First-principles data

Compound, Symmetry, experiment, Method, Remark, Result
I2SeTeV2, No. 44, -, r2SCAN+rVV10, -, maximum local magnetic moment 1.99 μB; magnetization 0.29 T; energy change from FM to the most stable non-FM ordering 13 meV per magnetic atom
TiTaWO6, P1, -, r2SCAN+U, -, maximum local magnetic moment 1.22 μB; magnetization 0.00 T; energy change from FM to the most stable non-FM ordering -190 meV per magnetic atom
Cu6O8Sc, No. 225, -, DFT (r2SCAN), -, maximum local magnetic moment 0.54 μB; magnetization 0.06 T; absolute spin polarisation at the Fermi level 4 %; energy change from FM to the most stable non-FM ordering -51 meV per magnetic atom
Mn5Be7, P-3m1, -, DFT (r2SCAN), -, maximum local magnetic moment 3.18 μB; magnetization 0.00 T; absolute spin polarisation at the Fermi level 0.0 %
Na5Cr2Nb3O10, P3m1, -, DFT (r2SCAN), -, maximum local magnetic moment 2.41 μB; magnetization 0.00 T; energy change from FM to the most stable non-FM ordering -34 meV per magnetic atom
Cl2Fe2O, No. 70, -, r2SCAN+U, -, maximum local magnetic moment 3.35 μB; magnetization 0.00 T; energy change from FM to the most stable non-FM ordering -49.8 meV per magnetic atom
RbNiBr3 (rubidium nickel tribromide), No. 194, -, DFT (r2SCAN), -, maximum local magnetic moment 1.54 μB; magnetization 0.00 T; energy change from FM to the most stable non-FM ordering -10 meV per magnetic atom
beta-AuTi3, -, -, DFT (r2SCAN), the magnetic order is undecided, maximum local magnetic moment 0.28 μB; magnetization 0.00 T; absolute spin polarisation at the Fermi level 0.0 %; energy change from FM to the most stable non-FM ordering -4 meV per magnetic atom
Na2Ag2IrO4, P42/m, -, DFT (r2SCAN), -, maximum local magnetic moment 1.08 μB; magnetization 0.00 T; energy change from FM to the most stable non-FM ordering -78 meV per magnetic atom
KCr2O4, P21/m, -, DFT (r2SCAN), -, maximum local magnetic moment 2.11 μB; magnetization 0.63 T; absolute spin polarisation at the Fermi level 100 %; energy change from FM to the most stable non-FM ordering 0.0 meV per magnetic atom
CaMnNi2O6, No. 5, -, DFT (r2SCAN), -, maximum local magnetic moment 2.50 μB; magnetization 0.00 T; energy change from FM to the most stable non-FM ordering -23 meV per magnetic atom
Ni3O6U, No. 139, -, r2SCAN+U, -, maximum local magnetic moment 1.67 μB; magnetization 0.00 T; energy change from FM to the most stable non-FM ordering -85 meV per magnetic atom
KMnF4, R-3, "KMnF4 (P21/c): ordered moment = 2.83 μB (for Mn, 1.5 K, neutron powder diffraction)", DFT (r2SCAN), -, maximum local magnetic moment 3.19 μB; magnetization 0.51 T
AsFeMg, No. 62, -, DFT (r2SCAN), -, maximum local magnetic moment 2.78 μB; magnetization 0.00 T; absolute spin polarisation at the Fermi level 0.0 %; energy change from FM to the most stable non-FM ordering -37.1 meV per magnetic atom
Cu2Gd, No. 74, -, r2SCAN+rVV10, the magnetic order is undecided, maximum local magnetic moment 7.13 μB; magnetization 1.64 T; absolute spin polarisation at the Fermi level 4 %; energy change from FM to the most stable non-FM ordering 2 meV per magnetic atom
Cr5Li13O18, No. 2, -, r2SCAN+U+rVV10, -, maximum local magnetic moment 1.63 μB; magnetization 0.28 T; energy change from FM to the most stable non-FM ordering 2 meV per magnetic atom
Fe2N (diiron nitride), No. 60, "ordered moment = 0.06 μB (for Fe, average moment per Fe), saturation moment per atom = 0.033 μB (ζ)", DFT (r2SCAN), -, maximum local magnetic moment 2.65 μB; magnetization 0.00 T; absolute spin polarisation at the Fermi level 0.0 %; energy change from FM to the most stable non-FM ordering -17 meV per magnetic atom
Ba2O6ReYb, No. 225, -, DFT (r2SCAN), the magnetic order is undecided, maximum local magnetic moment 0.73 μB; magnetization 0.08 T; absolute spin polarisation at the Fermi level 100 %
Cl5GdRb2, No. 63, -, r2SCAN+rVV10, the magnetic order is undecided, maximum local magnetic moment 6.96 μB; magnetization 0.33 T; energy change from FM to the most stable non-FM ordering 0.0 meV per magnetic atom
As2NpRh2, No. 139, -, DFT-PBE, -, maximum local magnetic moment 3.72 μB; magnetization 0.00 T; absolute spin polarisation at the Fermi level 0.0 %; energy change from FM to the most stable non-FM ordering -70 meV per magnetic atom
F6NbNi, No. 148, -, DFT-PBE, -, maximum local magnetic moment 1.32 μB; magnetization 0.10 T; absolute spin polarisation at the Fermi level 100 %; energy change from FM to the most stable non-FM ordering 35 meV per magnetic atom
O4SiV, No. 141, -, DFT (r2SCAN), -, maximum local magnetic moment 0.87 μB; magnetization 0.00 T; energy change from FM to the most stable non-FM ordering -4 meV per magnetic atom
Eu2NBr, P63/mmc, -, DFT (r2SCAN), -, maximum local magnetic moment 6.65 μB; magnetization 1.83 T; absolute spin polarisation at the Fermi level 100 %; energy change from FM to the most stable non-FM ordering 5 meV per magnetic atom
Be2Mn, No. 194, -, DFT (r2SCAN), -, maximum local magnetic moment 3.06 μB; magnetization 0.00 T; absolute spin polarisation at the Fermi level 0.0 %; energy change from FM to the most stable non-FM ordering -226 meV per magnetic atom